{"compound": "cubic MgZrPdCu", "space_group": "F-43m", "method": "PBEsol", "B_0 [GPa]": 123}
{"compound": "cubic NaBaHgBi", "space_group": "F-43m", "method": "HSE06", "remark": "doubtful", "harmonic average of the effective mass of holes over crystal directions [m₀]": 0.218}
{"compound": "orthorhombic Pt2CuAl", "space_group": "Pmmm", "method": "mBEEF", "theoretical electronic band gap [eV]": 0.00}
{"compound": "orthorhombic Si4C3Ge", "space_group": "Pmm2", "system": "N_C (site 2 of 2), 16.7% N doping", "method": "r2SCAN", "electronic DOS in a window of about ±0.4 eV centered on the Fermi energy [states/eV per atom]": 0.134}
{"compound": "tetragonal MgCuAgTiS4", "space_group": "I-4", "method": "AM05", "B_0 [GPa]": 70}
{"compound": "tetragonal W2IrPt(110) surface", "space_group": "P4/mmm", "system": "thickness t = 7.7 Å", "method": "PBEsol", "surface energy per unit area [J m-2]": 3.40}
{"compound": "CoPtNi2Al4", "space_group": "P4mm", "method": "PBEsol+SOC", "net magnetic moment μ [μ_B/atom]": 0.05}
{"compound": "trigonal FeIr2(11-20) surface", "space_group": "P-3m1", "system": "thickness t = 6.7 Å", "method": "HSE06", "WF [eV]": 4.34}
{"compound": "tetragonal BaMnP", "space_group": "P4/nmm", "system": "As_P, 1 out of 8", "method": "BEEF-vdW", "electronic DOS in a window of about ±0.4 eV centered on the Fermi energy [states/eV per atom]": 0.726, "electron spin polarization in an energy window around E_F [%]": -23.60, "M_tot per cell [μ_B]": 12.4, "largest atomic spin magnetic moment [μ_B]": 1.648}
{"compound": "tetragonal SrTiN2(100) surface", "space_group": "P4/nmm", "system": "thickness t = 13.5 Å", "method": "HSE06", "theoretical smallest direct gap [eV]": 2.408, "experiment": "bulk SrTiN2 (P4/nmm): band gap 1.63 eV (polycrystal, optical absorption edge)"}
{"compound": "hexagonal VNiGa(11-20) surface", "space_group": "P-6m2", "system": "thickness t = 10.1 Å", "method": "r2SCAN", "electronic DOS in a window of about ±0.2 eV centered on the Fermi energy [states/eV per atom]": 1.070}
{"compound": "tetragonal KNaHgTe2", "space_group": "I-4m2", "system": "neutral Hg_Te, 25-atom host supercell", "method": "HSE06", "theoretical max. energy gap near E_F [eV]": 1.100, "theoretical highest occupied to lowest unoccupied eigenvalue gap [eV]": 1.100}
{"compound": "MgNi2Ga", "system": "(110) film, about 8 Å thick, with Al for the outermost Ga", "method": "r2SCAN", "theoretical electronic band gap [eV]": 0.00}
{"compound": "La4RuIr", "space_group": "Cmmm", "system": "(010) surface, 14.2 Å film", "method": "HSE06", "electronic DOS in a window of about ±0.2 eV centered on the Fermi energy [states/eV per atom]": 0.501}
{"compound": "YZr2Ga", "space_group": "Cmcm", "system": "(110) surface, 4.2 Å film", "method": "HSE12s", "remark": "doubtful", "electronic DOS in a window of about ±0.2 eV centered on the Fermi energy [states/eV per atom]": 1.104}
{"compound": "rutile TiO2", "method": "HSE06", "theoretical max. energy gap near E_F [eV]": 3.374, "theoretical highest occupied to lowest unoccupied eigenvalue gap [eV]": 3.374, "experiment": "band gap 3.02 eV (rutile, indirect)"}